[SCAN] MgAl2O4 [Cmcm] (remark: doubtful: it includes the strain energy of another functional's geometry): ΔH_f = -3.27 eV per atom [experimental value: MgAl2O4 (Fd-3m): formation enthalpy -2310.4 kJ/mol (298 K)]
[r2SCAN+rVV10] trigonal HfNbS4 [P-3m1, No. 164] (remark: doubtful: it includes the strain energy of another functional's geometry): ΔH_f = -1.52 eV per atom
[DFT (LDA)] cubic CdLiF3 [Pm-3m, No. 221]: ΔH_f = -2.22 eV per atom
[WC] V4AlS8 [F-43m] (remark: doubtful: it includes the strain energy of another functional's geometry): ΔH_f = -1.05 eV per atom
[DFT-PBE] orthorhombic Al2In2FeTb [Cmcm, No. 63]: ΔH_f = -0.33 eV per atom
[PET-OMat-S (machine-learned potential)] WVS2Se2 [P3m1] (remark: doubtful: it includes the strain energy of another functional's geometry): ΔH_f = -0.73 eV per atom
[PBE+D3(BJ)] trigonal ZrTi2S5Se [P3m1, No. 156]: ΔH_f = -1.44 eV per atom
[DFT-PBE] zinc-blende CdS: ΔH_f = -0.73 eV per atom [experimental value: formation enthalpy -147.6 kJ/mol (powder, 298 K, oxide melt drop solution calorimetry)]
[PBE+U] monoclinic Al3VSr2O8 [P21, No. 4]: ΔH_f = -3.24 eV per atom
[DFT-PBEsol] NaMgPt4 [P-6]: ΔH_f = -0.29 eV per atom
[MACE-MPA-0 (machine-learned potential)] NbIr6Ge6 [P6/mmm]: ΔH_f = -0.11 eV per atom
[PET-MAD-S 1.6 (machine-learned potential)] hexagonal IrMg3 [P63/mmc, No. 194]: ΔH_f = -0.34 eV per atom
[DFT-r2SCAN] xenotime-type LuPO4 (remark: doubtful: it includes the strain energy of another functional's geometry): ΔH_f = -3.31 eV per atom [experimental value: formation enthalpy -1956 kJ/mol (powder, 298.15 K, oxide-melt solution calorimetry)]
[revPBE] orthorhombic HfPbO3 [Amm2, No. 38] (remark: doubtful: it includes the strain energy of another functional's geometry): ΔH_f = -2.38 eV per atom
[DFT-r2SCAN] monoclinic Mo3SnTe8 [Pm, No. 6] (remark: doubtful: it includes the strain energy of another functional's geometry): ΔH_f = -0.12 eV per atom
[DFT-PBEsol] hexagonal MnNbSi [P-62m, No. 189]: ΔH_f = -0.62 eV per atom
[DFT-PBE] monoclinic Cd4STe3 [Pm, No. 6] (remark: doubtful: it includes the strain energy of another functional's geometry): ΔH_f = -0.36 eV per atom
[MACE-MPA-0 (machine-learned potential)] orthorhombic Sn8AuPd [C222, No. 21]: ΔH_f = -0.16 eV per atom
[MS2] hexagonal B2NP [P-6m2, No. 187] (remark: doubtful: it includes the strain energy of another functional's geometry): ΔH_f = 0.16 eV per atom
[PET-OMat-S (machine-learned potential)] trigonal GeSiCSn [P3m1, No. 156] (remark: doubtful: it includes the strain energy of another functional's geometry): ΔH_f = 0.51 eV per atom
[MACE-MPA-0 (machine-learned potential)] trigonal AlGaPSb [P3m1, No. 156]: ΔH_f = -0.28 eV per atom
[MACE-MPA-0 (machine-learned potential)] monoclinic ZrHfN2O [Cm, No. 8]: ΔH_f = -2.19 eV per atom
[DFT-PBEsol] Ni6BSi2 [P-62m] (remark: doubtful: it includes the strain energy of another functional's geometry): ΔH_f = -0.54 eV per atom
[DFT-PBEsol] orthorhombic Ti2N2O [Cmc21, No. 36] (remark: doubtful: it includes the strain energy of another functional's geometry): ΔH_f = -1.84 eV per atom
[PBE+U] Li2CuMn3O8 [R-3m]: ΔH_f = -1.86 eV per atom
[DFT-PBE] WMoS3Se [P3m1] (remark: doubtful: it includes the strain energy of another functional's geometry): ΔH_f = -0.79 eV per atom
[DFT-r2SCAN] rhombohedral PdBi [R-3m, No. 166] (remark: doubtful: it includes the strain energy of another functional's geometry): ΔH_f = -0.11 eV per atom
[MACE-MPA-0 (machine-learned potential)] tetragonal Sn2SeTe [P4mm, No. 99] (remark: doubtful: it includes the strain energy of another functional's geometry): ΔH_f = 0.13 eV per atom
[DFT-r2SCAN] Ga3AlB2N6 [Amm2] (remark: doubtful: it includes the strain energy of another functional's geometry): ΔH_f = -0.54 eV per atom
[DFT-PBE] La2TiAl3O9 [Cmmm]: ΔH_f = -2.95 eV per atom
[DFT (LDA)] cinnabar-type HgTe [P3121, No. 152] (remark: doubtful: it includes the strain energy of another functional's geometry): ΔH_f = -0.09 eV per atom [experimental value: HgTe (F-43m): formation enthalpy -33.9 kJ/mol (298 K)]
[PET-OMat-S (machine-learned potential)] hexagonal In3Cu [P63/mmc, No. 194]: ΔH_f = 0.14 eV per atom